Calculations on B20 iron monosilicide (biaxially strained by -1% in the (111) plane) with WC (remark: doubtful: the gap is so narrow that the bands may be crossed or inverted) yield a theoretical smallest direct gap of 0.143 eV. Experiment gives unstrained FeSi (cubic FeSi (B20), P213) a smallest direct gap of 0.07 eV (single crystal, 7 K, spectroscopic ellipsometry).
Calculations on SrH₄O₃ in Pmc2₁, no. 26 (biaxially strained by +0.8% in the (100) plane) with HSE06@PBE yield a theoretical smallest direct gap of 6.271 eV.
With LAK, we obtain for Li₂BiSbO₆ in P4/m, no. 83 a theoretical smallest direct gap of 1.284 eV.
With AM05, we obtain for NaBaHfBiO6 in F-43m a theoretical smallest direct gap of 1.467 eV.
Calculations on Mg2ZrTiO6 in Fm-3m with HSE06 hybrid DFT yield a theoretical smallest direct gap of 2.496 eV.
With HSE06@PBE, we obtain for GeSi2O6 in C222 (+2% biaxial strain in the (100) plane) a theoretical smallest direct gap of 6.383 eV.
With DFT (PBE), we obtain for wurtzite beryllium monoxide (biaxially strained by -1% in the (0001) plane) a theoretical smallest direct gap of 7.797 eV. When unstrained BeO (wurtzite, P63mc) is measured, the band gap is 10.6 eV.
Calculations on In₄P₃As in Pm, no. 6 with HSE06@PBE yield a theoretical smallest direct gap of 1.037 eV.
Calculations on Cu₂CaSiTe₄ in I4̄2m, no. 121 with DFT (PBEsol) yield a theoretical smallest direct gap of 1.170 eV.
Calculations on In2AlAs3 in P3m1 with HSE06 hybrid DFT yield a theoretical smallest direct gap of 0.766 eV.
Calculations on diniobium pentoxide (Nb₂O₅) in Pbam, no. 55 (biaxially strained by -0.75% in the (010) plane) with HSE06@PBE yield a theoretical smallest direct gap of 4.442 eV. In the lab, unstrained Nb2O5 (orthorhombic T-phase, Pbam) shows a band gap of 3.42 eV (powder, UV-vis spectroscopy).
With HSE06@PBE, we obtain for strontium selenogallate (SrGa₂Se₄) in Cccm, no. 66 a theoretical smallest direct gap of 2.846 eV.